Task: estimate the DFT (r2SCAN) result for Zr3Ir [I-42m].
Answer: bulk modulus B 126 GPa

Q: What does DFT (PBE) give for delafossite copper aluminum dioxide [R-3m, #166]?
A: The bulk modulus B is 168 GPa.
Experimentally, CuAlO2 (R-3m) has a bulk modulus of 200 GPa (high-pressure X-ray diffraction).

Q: What does DFT (PBE) give for HoAu3 [Pmmn]?
A: The bulk modulus B is 107 GPa.

Q: What does r2SCAN+rVV10 give for RbCuBrCl2 [I4/mcm, #140]?
A: The bulk modulus B is 24 GPa.

Q: What does r2SCAN+rVV10 give for BiIrS [P213]?
A: The bulk modulus B is 144 GPa.

Q: What does DFT (r2SCAN) give for Zr6NiSn2 [P-62m, #189]?
A: The bulk modulus B is 116 GPa.

Task: estimate the DFT (r2SCAN) result for SrAgGe [P63/mmc].
Answer: bulk modulus B 50 GPa

Q: What does r2SCAN+U give for CeVO4 [I41/amd]?
A: The bulk modulus B is 114 GPa.
Measurements on it find a bulk modulus of 125 GPa (zircon, powder, 300 K, high-pressure synchrotron XRD).

Q: What does DFT (PBE) give for CaAl2Ge2 [P-3m1, #164]?
A: The bulk modulus B is 57 GPa.

Task: estimate the DFT (r2SCAN) result for BaPt2Ag3 [P6/mmm].
Answer: bulk modulus B 95 GPa

Q: What does DFT (r2SCAN) give for rock-salt SiC [Fm-3m] (no spin)?
A: The bulk modulus B is 270 GPa.
Experiment gives SiC (phase not stated) a bulk modulus of 224 GPa.

Q: What does DFT (PBE) give for β-palladium monohydride?
A: The bulk modulus B is 175 GPa.
Measurements on PdH (Fm-3m) find a bulk modulus of 159 GPa (X-ray diffraction to 100 GPa).

Task: estimate the r2SCAN+rVV10 result for LaAuCdAs2 [P2/m, #10].
Answer: bulk modulus B 69 GPa

Task: estimate the DFT (r2SCAN) result for BaCaCu8 [P6/mmm].
Answer: bulk modulus B 54 GPa

Q: What does DFT (PBE) give for TaNi8 [I4/mmm, #139]?
A: The bulk modulus B is 208 GPa.

Q: What does DFT (r2SCAN) give for KCrTe2 [R-3m, #166]?
A: The bulk modulus B is 36 GPa.

Task: estimate the DFT (PBE) result for Ni2SiSe [P-6m2, #187].
Answer: bulk modulus B 133 GPa

Q: What does DFT (r2SCAN) give for half-Heusler lithium zinc arsenide?
A: The bulk modulus B is 63 GPa.

Task: estimate the DFT (r2SCAN) result for BeWN2 [R3m, #160].
Answer: bulk modulus B 307 GPa

Q: What does DFT (r2SCAN) give for Zr3Be5Zn [R32, #155]?
A: The bulk modulus B is 122 GPa.

Q: What does DFT (PBE) give for ScZrBi [I4/mmm, #139]?
A: The bulk modulus B is 74 GPa.

Q: What does DFT (r2SCAN) give for LaVRu4Ge3 [I4mm, #107]?
A: The bulk modulus B is 166 GPa.

Task: estimate the DFT (r2SCAN) result for SrCu2O2 [I41/amd].
Answer: bulk modulus B 83 GPa

Task: estimate the DFT (r2SCAN) result for KYSe2 [Fd-3m, #227].
Answer: bulk modulus B 44 GPa